DFT results

## wolframite NiO₄W
r2SCAN+U results
volume: 10.7 Å³ per atom
observed: volume = 10.65 Å³/atom (diffraction)